Simulation summary

C2Cr3N4W3 (P3m1) (on the lattice of Nb3Cr3C2N4) was studied in PBEsol, where its net spin moment equals 0.49 μB per atom.
BiMnO3 (Pm-3m) was studied in r²SCAN, where its formation energy from the elements equals -1.53 eV per atom.
Within PBEsol, FeMn5Ni6 (C2/m) (remark: doubtful) is found to have a unit cell dimension a of 8.585 Å, a cell parameter along the b axis of 4.957 Å, a c-axis length of 7.359 Å, a density of 8.826 g/cm3, an average nearest-neighbor distance ⟨dNN⟩ of 2.454 Å and a lattice parameter β (conventional cell) of 124.9 °.
CdMn3Se2Te2 (R3m) (on the lattice of CdZn3Se2Te2) was studied in HSE06, where its calculated band gap Eg equals 1.00 eV.
As measured, ZrO2 (Fm-3m) has a volume of 10.99 Å³/atom (diffraction). fluorite zirconium dioxide was studied in r²SCAN, where its atomic volume equals 11.0 A^3/atom.
Au3Sc4Zn (P4/mmm) was studied in MACE-MPA-0 (machine-learned potential), where its bulk elastic modulus equals 79 GPa.
AuIn3Rh2Y3 (P-62m) was studied in PBEsol, where its formation energy from the elements equals -0.76 eV per atom.
Within PBEsol, MgOPPr (R-3m) is found to have a density of 4.817 g/cm3, an average nearest-neighbor distance ⟨dNN⟩ of 2.384 Å, a unit cell dimension a of 4.050 Å, a c-axis length of 30.90 Å and a mean Pr-site bond distance (CN = 4) of 2.376 Å.